Formula & Symmetry & System & Theory & Remark & Result & lab value \\
\hline
InSb2Te & P-1, No. 2 & - & DFT (PBEsol) & without LO-TO splitting & highest-frequency Γ mode without LO–TO splitting 150 cm⁻¹ & - \\
Al2Y2Sc3N7 & R-3m, No. 166 & - & TASK & - & electron effective mass m* 0.32 mₑ & - \\
Sb2STeSe & P2/m, No. 10 & - & rVV10 & - & formation energy from the elements -0.26 eV atom⁻¹ & - \\
Sc3TaO & Pm-3m & - & MACE-MPA-0 (machine-learned potential) & - & average volume per atom 17.2 Å^3/atom & - \\
Ru3WNbTa & Pm, No. 6 & - & LAK & - & near-Fermi-level density of states (DOS, window half-width ≈ 0.2 eV) 0.322 states/eV per atom & - \\
AuTiZr2 & P4/mmm, No. 123 & - & EAM (force field) & without LO-TO splitting & highest-frequency Γ mode without LO–TO splitting 231 cm⁻¹ & - \\
LiScPtSi & F-43m & +2% biaxial strain in the (001) plane, other dimensions held & HSE06 hybrid DFT & - & theoretical direct band gap 1.931 eV & - \\
ZrNb2Al2 & P4/mbm & - & HSE06 hybrid DFT & - & near-Fermi-level density of states (DOS, window half-width ≈ 0.2 eV) 0.483 states/eV per atom & - \\
anticotunnite sodium monosulfide & - & - & r²SCAN+D3(BJ)-ATM & - & formation energy from the elements -1.31 eV atom⁻¹ & Na2S (cubic, Fm-3m): formation enthalpy = -372 kJ/mol, or -1.29 eV/atom (298 K) \\
PdBaTe & F-43m, No. 216 & on the lattice of CaPdTe & r2SCAN meta-GGA & - & average nearest-neighbor distance 2.881 angstrom; mean distance d_avg of the 4 nearest atoms from the Ba site 2.881 angstrom & - \\
CoIrV & P63/mmc, No. 194 & - & PBEsol+SOC & - & near-Fermi-level density of states (DOS, window half-width ≈ 0.2 eV) 0.736 states/eV per atom & - \\
Sc3CuAs2Te2 & P-4m2, No. 115 & - & HSE06 hybrid DFT & - & formation energy from the elements -0.96 eV atom⁻¹ & - \\
TlRb2I3 & Immm, No. 71 & - & DFT (PBEsol) & - & ΘD (elastic) 103.9 K & - \\
Ir2WV & Cmmm, No. 65 & - & r2SCAN meta-GGA & - & formation energy from the elements -0.41 eV atom⁻¹ & - \\
SiO2 (silicon(IV) oxide) & R32, No. 155 & at 20 GPa & SevenNet-0 (machine-learned potential) & - & average volume per atom 12.0 Å^3/atom & SiO2 (P3121) at ambient pressure: volume = 12.62 Å³/atom (diffraction) \\
BiTiSe2 & P-6m2, No. 187 & - & DFT-LDA & without LO-TO splitting & highest-frequency Γ mode without LO–TO splitting 353 cm⁻¹ & - \\
Sc3GeO & Pm-3m & - & MACE-MPA-0 (machine-learned potential) & - & formation energy from the elements -1.56 eV atom⁻¹ & - \\
ordered Sc0.5Al0.5N & R3m, No. 160 & at 3 GPa & TASK & - & theoretical direct band gap 4.249 eV & - \\
Al7Ni & Fm-3m, No. 225 & - & rSCAN & doubtful: the k-mesh, or the interpolation on it, may be too coarse & near-Fermi-level density of states (DOS, window half-width ≈ 0.2 eV) 0.452 states/eV per atom & - \\
1T-tungsten(IV) sulfide & P-3m1, No. 164 & - & r²SCAN+rVV10 & - & average volume per atom 18.1 Å^3/atom & WS2 (R3m): volume = 17.74 Å³/atom (diffraction) \\
In2ZnGeO6 & R3, No. 146 & - & DFT (PBEsol) & - & K0 146 GPa & - \\
ordered Sb2Te2Se0.5S0.5 & P2/m, No. 10 & - & TASK & - & directional harmonic mean hole mass ⟨1/mh*⟩⁻¹ 0.117 mₑ & - \\
SiC2N4 & Pn-3m, No. 224 & - & DFT (PBEsol) & without LO-TO splitting & highest-frequency Γ mode without LO–TO splitting 2422 cm⁻¹ & - \\
ordered In0.25Ga0.75P0.5As0.5 & P3m1, No. 156 & at 1 GPa & HSE06 hybrid DFT & - & theoretical bandgap energy 1.39 eV & - \\